First-principles data

* ordered Ga₀.₅Al₁.₅Se₃ [R3̄]: HSE06@PBE (remark: doubtful: the step to a band edge, which was taken from another method's bands, may not hold here) calculated minimum direct band gap 0.988 eV
* Se [P3121], +2.4% biaxial strain in the (0001) plane: revPBE+D3(BJ) frequency of the lowest Γ-point optical mode (negative values denote imaginary frequencies) 131.0 1/cm
* ordered Hf₀.₅Zr₀.₅N [Pmmn]: SCAN density of states within about 0.2 eV of the Fermi energy 0.254 states/eV per atom
* ordered Si₂.₅Ge₀.₅C₂ [Imm2]: DFT-PBEsol average volume per atom 11.9 Å³ per atom
* hafnium niobium titanium oxide HfNbTi₂O₈ [Cmm2], shear strain of +4.5% between the [100] and [001] directions: DFT-PBEsol maximum spin magnetic moment on a single atom 0.221 Bohr magnetons, strain energy 8.214 meV atom⁻¹, shear stress component 5.171 GPa
* Hf₂ZrGeO₈ [Amm2]: DFT-PBEsol conduction-band effective mass 0.74 m_e
* ordered KI₀.₅Br₀.₅ [P4/mmm]: LAK harmonic mean of the directional hole effective masses 1.125 m_e
* titanium cadmium aluminum carbide Ti₄CdAlC₂ [P6̄m2], (101̄0) plane strained biaxially by +1.6%: DFT-PBEsol average volume per atom 14.4 Å³ per atom
* rock-salt titanium(IV) carbide, +2% strain along the [001] axis, no transverse cell relaxation: MACE-MPA-0 (machine-learned potential) (remark: without LO-TO splitting) maximum zone-center phonon frequency (no LO-TO splitting) 453 1/cm
* BaSrZrPbO₆ [Pmmm]: DFT (LDA) conduction-band effective mass 0.31 m_e
* Hf₄PdCd intermetallic [C2/m], -2% strain applied along the [010] axis: DFT-PBE largest Cd–ligand distance in the first coordination shell 3.249 Å, average transverse strain 0.672 %
* platinum disulphide (PtS₂) [P3̄m1], (0001) plane strained biaxially by -1%: PBE+D3(BJ) average volume per atom 17.2 Å³ per atom; vs measured: unstrained PtS2 (P-3m1): volume = 18.26 Å³/atom (diffraction)
* yttrium gallium sulfide YGaS₃ [R3c], external pressure of 0.5 GPa: DFT-PBEsol bulk elastic modulus 65 GPa
* zirconium titanium nitride ZrTi₅N₆ [C2/m], (001) plane strained biaxially by -3%: DFT-PBE average volume per atom 9.6 Å³ per atom
* hafnium germanate (HfGeO₄) [I4̄m2]: WC conduction-band effective mass 0.52 m_e
* Ge₇C [P3m1]: LDA+SOC density of states within about 0.2 eV of the Fermi energy 0.077 states/eV per atom